rMS-RPBEl predicts that PtAg₃ (I4/mmm) has an average volume per atom of 16.5 Å^3/atom. PBEsol predicts that HfSnSiGeO₇ (P1) has an average volume per atom of 13.1 Å^3/atom. optPBE-vdW predicts that ordered CoPSe₀.₅S₀.₅ (P2₁) has an average volume per atom of 14.3 Å^3/atom. HSE06 predicts that NbMoTi₂C₄ (P4mm) has an average volume per atom of 10.3 Å^3/atom. optPBE-vdW predicts that Cu₃AuLi₂ (P4/mmm) has an average volume per atom of 13.9 Å^3/atom. PET-OMat-S (machine-learned potential) gives Ir₅Mo (Cmmm) (at p = 4 GPa) an average volume per atom of 14.5 Å^3/atom. LDA predicts that ScSi₂ (scandium disilicide) (Cmcm) has an average volume per atom of 15.9 Å^3/atom. When ScSi2 (P6/mmm) is measured, the volume is 14.97 Å³/atom (diffraction). SOGGA predicts that coloradoite (mercury telluride) ((001) plane strained biaxially by +2.4%) has an average volume per atom of 34.5 Å^3/atom. In experiments on unstrained HgTe (F-43m), the volume is 33.85 Å³/atom (diffraction).